Simulation summary

We ran rev-vdW-DF2 on the (100) surface plane of tetragonal BaCuSe₂ (P4/nmm, #129) (9.1 Å thick film) and found that its calculated band gap is 0.00 eV.
We ran TM on the As_Se defect (site 4 of 6) in monoclinic MgCd₃Zn₂Se₆ (Cm, #8) (1 of 18 replaced) (remark: doubtful: it includes the strain energy of another functional's geometry) and found that its substitution energy is 2.27 eV.
When the (001) surface plane of cubic SrPtIn (P2₁3, #198) (14.0 Å thick film) is calculated with r²SCAN+SOC, the work function is 3.59 eV.
We ran vdW-DF-C09 on monoclinic SrMg₁₁Pt (C2/m, #12) and found that its density of states within about 0.4 eV of the Fermi level is 0.486 states/eV per atom.
When a free-standing 2D crystal of monoclinic NbWSnS₆ (Cm, #8) (2 monolayers) is calculated with r²SCAN+D3(BJ), the cleavage energy is 0.41 J/m2.
When the Ge_Hg defect in velikite (Cu₂HgSnS₄) (1 of 4 replaced) is calculated with hybrid DFT (HSE06), the calculated widest gap near the Fermi level is 0.541 eV and the calculated gap between filled and empty levels is 0.541 eV. Experimentally, undoped Cu2HgSnS4 (I-42m) has a band gap of 0.9 eV (powder, diffuse reflectance).
We ran DFT (r2SCAN) on orthorhombic LiRuO₃ (Pnma, #62) and found that its lattice constant a is 5.178 Å, its lattice constant b is 7.270 Å, its lattice constant c is 4.991 Å, its density is 5.515 g/cm³, its mean distance to the nearest neighbour is 1.924 Å and its shortest distance between two atoms is 1.919 Å.
When the Ta_Zr defect (11-fold site) in hexagonal Hf₂Zr₇ (P6̄2m, #189) (1 of 21 replaced) is calculated with DFT (r2SCAN), the substitution energy is 0.60 eV.